DFT results

## RuOs₃O₈ [Immm]
r²SCAN results
volume: 10.6 Å³/atom

## BiRhRuO₆ [P312]
r²SCAN results
volume: 12.5 Å³/atom

## In₉B [P-31m]
r²SCAN results
volume: 24.7 Å³/atom

## Cu₂WReO₆ [R-3]
r2SCAN+U results
volume: 10.7 Å³/atom

## BaTa₅Ni₃ [C2/m]
r²SCAN results
volume: 21.5 Å³/atom

## BaMnFe₄O₈ [P31c]
r2SCAN+U results
volume: 12.6 Å³/atom

## Lu₂WRu₆Sn₃ [Immm]
r²SCAN results
volume: 16.6 Å³/atom

## SrO2 [I4/mmm]
r²SCAN results
volume: 13.9 Å³/atom
experimental value: volume 13.76 Å³/atom (diffraction)

## La₃Ag₃Al₂ [P-62m]
r²SCAN results
volume: 25.5 Å³/atom

## YAu4P2F [Pmmn]
r2SCAN+rVV10 results
volume: 18.8 Å³/atom

## La₈Ir₅Cu [I-4]
r²SCAN results
volume: 26.3 Å³/atom

## ScSb3S6 [C2/m]
r2SCAN+rVV10 results
volume: 23.9 Å³/atom

## LaNbS4 [C2/c]
r2SCAN+rVV10 results
volume: 23.3 Å³/atom

## Ni2Pd4CuAg [P4/mmm]
r²SCAN results
volume: 13.9 Å³/atom

## LiAl(SO₃)₂·10H₂O [P1]
r2SCAN+rVV10 results
volume: 7.8 Å³/atom

## CuCo₂FeO₅ [P2₁/m]
r2SCAN+U results
volume: 9.7 Å³/atom